Compound & Space group & Case & Theory & Result & expt. \\
\hline
cubic Cs2KInI6 & Fm-3m, no. 225 & +2.4% (001) biaxial strain, out-of-plane dimension fixed & DFT (r2SCAN) & theoretical minimum direct energy gap 1.670 eV & - \\
orthorhombic MoCr2Ge6 & C222, no. 21 & in the unit cell of MoCr2Si6 & DFT (r2SCAN) & theoretical electronic band gap 0.32 eV & - \\
rhombohedral GaInAsBi & R3m, no. 160 & - & PBEsol+D3(BJ) & volume per atom 28.8 Å^3/atom & - \\
rhombohedral PtTe & R-3m, no. 166 & (0001) plane strained biaxially by +1% & PBE+D3(BJ) & volume per atom 22.3 Å^3/atom & unstrained PtTe (R-3m): volume = 22.65 Å³/atom (diffraction) \\